Simulation summary

Compound	Symmetry	Theory	Remark	Result	experiment
YAl2	Fd-3m	revPBE	-	isotropic shear modulus 59.3 GPa; isotropic Young's modulus 142 GPa; isotropic Poisson's ratio 0.194; elastic constant C11 167 GPa; elastic constant C12 32.4 GPa; elastic constant C13 32.4 GPa	C11 = 171 GPa
Ba6Ge25 clathrate	-	DFT-PBEsol	-	formation energy -0.33 eV/atom	-
α-dibismuth tritelluride	-	B3LYP	it relaxed far from the starting structure; the highest polar mode's	TO phonon at Γ 137 cm⁻¹	-
cobalt monoboride	Pnma, #62	DFT-PBE	-	volume 7.8 Å³/atom	volume = 7.86 Å³/atom (diffraction)